Calculated properties

Task: estimate the DFT (LDA) result for VCo [P2/m].
Answer: volume 11.0 Å^3/atom

Q: What does DFT-r2SCAN give for Ba2Sb [Fm-3m] (at the lattice parameters of Ba2As)?
A: The nearest-neighbor distance averaged over all atoms is 3.399 Å and the ⟨dNN⟩ (Sb site, 8-fold coordination) is 3.399 Å.

Task: estimate the DFT-PBEsol result for TaAlAg4 [F-43m].
Answer: νH 0.400, longitudinal wave speed cL in a polycrystal 4.095 km s⁻¹, transverse sound velocity vt of the polycrystalline aggregate 1.671 km s⁻¹ and Debye temperature derived from elastic moduli 217.5 K

Task: estimate the DFT-r2SCAN result for WNi6Zn [P4/mmm] (under biaxial strain of +2% in the (001) plane, other dimensions fixed) (remark: without LO-TO splitting).
Answer: top zone-centre optical mode 262 cm^-1

Q: What does PBEsol+SOC give for V6Mn4CoPd [I4/mmm]?
A: The net magnetic moment μ is 0.09 μB/atom.

Q: What does DFT-PBEsol give for K3Zn2F7 [I4/mmm]?
A: The volume is 14.5 Å^3/atom.
Experimentally, K3Zn2F7 (I4/mmm) has a volume of 14.54 Å³/atom (diffraction).

Q: What does DFT (LDA) give for Zr6PtBiSb [P-6]?
A: The density of states N(E) averaged over approximately EF ± 0.4 eV is 0.786 states/eV per atom.

Task: estimate the DFT-PBEsol result for TiTaCo2Si2 [Amm2].
Answer: bulk modulus 200 GPa

Task: estimate the DFT (LDA) result for Cs2AgAs [Cmcm].
Answer: theoretical E_gap 0.91 eV

Task: estimate the DFT-r2SCAN result for chalcopyrite ZnSnP2 [I-42d] (+2.4% equibiaxial strain in (100)).
Answer: theoretical E_gap 0.95 eV
When unstrained ZnSnP2 (chalcopyrite, I-42d) is measured, the band gap is 1.6 eV (direct, approximate value).

Q: What does DFT-PBEsol give for RuAl7 [P-1]?
A: The room-temperature resistivity is 32.2 micro-ohm cm.

Q: What does HISS give for Ti3WNi2 [P4/mmm] (at the lattice parameters of Ti3WIr2)?
A: The theoretical E_gap is 0.00 eV.

Q: What does PBEsol+D3(BJ) give for Ga4B2As3Sb3 [P3m1] (under biaxial strain of +1.5% in the (0001) plane, other dimensions fixed)?
A: The strain energy is 4.541 meV/atom and the mean in-plane stress σ∥ (positive = tensile) is 2.254 GPa.

Q: What does optB88-vdW give for InAl2N3 [P-3m1] (-0.8% strain applied along the [11-20] axis)?
A: The volume is 9.9 Å^3/atom.

Task: estimate the GFN1-xTB (tight binding) result for InSn7 [I-42m] (remark: without LO-TO splitting).
Answer: top zone-centre optical mode 246 cm^-1

Task: estimate the DFT-HSE06 result for BaBi2Al2O7 [R32] (-1.5% equibiaxial strain in (0001)).
Answer: lowest optical phonon frequency at Γ (imaginary shown as negative) 37.31 cm^-1

Task: estimate the DFT-PBEsol result for BaSr2Sb2 [P-3m1] (remark: without LO-TO splitting).
Answer: top zone-centre optical mode 127 cm^-1

Task: estimate the DFT-HSE06 result for La2AuSi [Amm2].
Answer: E_f -0.80 eV per atom

Task: estimate the DFT-HSE06 result for Ti2PdAgAl2 [P-6m2].
Answer: density of states N(E) averaged over approximately EF ± 0.2 eV 0.515 states/eV per atom

Task: estimate the DFT-r2SCAN result for RbKLaYO4 [P2/m].
Answer: electron effective mass m* 0.67 m_e

Q: What does DFT-r2SCAN give for ordered Ga0.5Al0.5As [Pmc21] (remark: without LO-TO splitting)?
A: The top zone-centre optical mode is 366 cm^-1.

Task: estimate the HISS result for LaLuS2 [P4/mmm].
Answer: elastic stiffness c13 27.81 GPa, elastic stiffness c33 238.8 GPa, elastic stiffness c44 22.30 GPa and νH 0.303

Task: estimate the DFT-PBEsol result for BaMnZnF6 [P312].
Answer: bulk modulus 62 GPa

Q: What does PBE0 give for ordered BeHg2Te0.5Se2.5 [Cm] (-3% equibiaxial strain in (001))?
A: The theoretical E_gap is 1.68 eV.